DFT-r2SCAN predicts that K7Pb8 in R-3m has a magnetic moment of 0.00 μB per atom. DFT-HSE06 predicts that PtTeS in P63/mmc has a calculated least direct gap of 1.11 eV. DFT-PBE predicts that LuAP in P63/mmc, #194 has a volume of 11.6 Å³ per atom. r2SCAN+U fit to orders predicts that LiNi2FeO4 in I4/mmm, #139 has a magnon bandwidth by the fit to orders of 122 meV, a Curie-Weiss temperature by the fit to orders of -562 K and a mean-field Néel temperature by the fit to orders of 678 K. r2SCAN+U predicts that nickel molybdate in Cmcm, #63 has a magnetic moment of 0.00 μB per atom. DFT-r2SCAN predicts that ZnBe3Se4 in P-43m, #215 has a calculated band gap of 3.17 eV. r2SCAN+U gives Mn3Si2F6 in R-3m, #166 a volume of 15.1 Å³ per atom. DFT-r2SCAN predicts that YCo4P3 in P4/mmm, #123 (remark: the magnetic order is undecided) has a largest atomic moment of 0.44 μB, a magnetisation of 0.00 T, a size of the spin polarisation at Fermi level of 0.0 % and a lead of parallel spins over the best other order of -2 meV per magnetic atom. DFT-r2SCAN gives Ni3PdS4 in P42/m a volume of 15.1 Å³ per atom. HSEsol predicts that Hg2GeSe4 in I-4, #82 has a calculated least direct gap of 1.21 eV, a density of 7.20 g/cm³ and an energy above competing phases of -15 meV/atom. As measured, Hg2GeSe4 (I-4) has an optical gap of 1.17 eV (at an unstated temperature, by diffuse reflectance) and a density of 7.09 g/cm³ (tetragonal, low-temperature modification, direct experimental density, not X-ray). r2SCAN+rVV10 gives rock-salt CsF in Fm-3m a bulk modulus of 29 GPa. In experiments on it, the bulk modulus is 23.5 GPa (NaCl structure, 298 K, adiabatic). DFT-r2SCAN predicts that PaMnSi3 in I4mm has a volume of 15.9 Å³ per atom. DFT-HSE06 predicts that HgPtF6 in C2/m, #12 has a calculated least direct gap of 3.71 eV. r2SCAN+U gives molybdenum sesquioxide in Immm, #71 a calculated band gap of 3.05 eV. G0W0@r2SCAN predicts that KNaLiP in F-43m, #216 has a calculated excess of the least direct gap over the band gap by G0W0, before the exciton of 0.00 eV. r2SCAN+U gives LiCo2F5 in I41/amd, #141 a largest atomic moment of 2.63 μB, a magnetisation of 0.00 T and a lead of parallel spins over the best other order of -4 meV per magnetic atom. DFT-r2SCAN predicts that Tl2CuFeO5 in P-6m2, #187 has a largest atomic moment of 3.72 μB, a magnetisation of 0.00 T, a size of the spin polarisation at Fermi level of 0.0 % and a lead of parallel spins over the best other order of -209 meV per magnetic atom. DFT-r2SCAN gives NaLi3N4 in Pmmm, #47 (spin-unpolarized) a formation energy of -0.28 eV per atom. DFT-PBE gives boron subphosphide in R-3m, #166 a volume of 8.8 Å³ per atom. DFT-HSE06 predicts that cesium magnesium tribromide in P63/mmc, #194 has a calculated least direct gap of 5.47 eV. DFT-r2SCAN predicts that RbPaF6 in Cmme, #67 has a formation energy of -3.90 eV per atom. DFT-r2SCAN predicts that Be3Ti2N4 in P63/mmc, #194 has a bulk modulus of 252 GPa. r2SCAN+U gives K2MnPdCl6 in P4/m, #83 a largest atomic moment of 4.38 μB, a magnetisation of 0.00 T and a lead of parallel spins over the best other order of -65 meV per magnetic atom. DFT-PBE gives NiCr2S4 in C2/m a volume of 15.3 Å³ per atom. r2SCAN+U gives RuVO4 in I41md, #109 a largest atomic moment of 0.97 μB, a magnetisation of 0.20 T, a size of the spin polarisation at Fermi level of 46 % and a lead of parallel spins over the best other order of -44 meV per magnetic atom. r2SCAN+rVV10 gives PbPtF6 in R-3m, #166 a magnetic moment of 0.00 μB per atom. DFT-r2SCAN predicts that EuGa2 in Cmmm, #65 has a density of 7.23 g/cm³, an energy above competing phases of 18 meV/atom, a cohesive energy of 3.24 eV/atom and a states at Fermi level of 0.34 per eV per atom. DFT-HSE06 predicts that Tl3Bi2O4Br3 in P4/mmm, #123 has a calculated least direct gap of 2.65 eV. r2SCAN+rVV10 gives PbLu2Se4 in P2/m a magnetic moment of 0.00 μB per atom. DFT-r2SCAN gives manganese selenate in Cmcm, #63 a largest altermagnetic splitting of 0.04 eV, a mean altermagnetic splitting of 0.011 eV and a lead of the best altermagnetic order over the best other of 4.1 meV per magnetic atom. r2SCAN+U gives NaGaV2Cl6 in P312, #149 a formation energy of -1.49 eV per atom. DFT-r2SCAN predicts that cobalt oxide hydroxide in Pnnm, #58 has a magnetic moment of 0.00 μB per atom.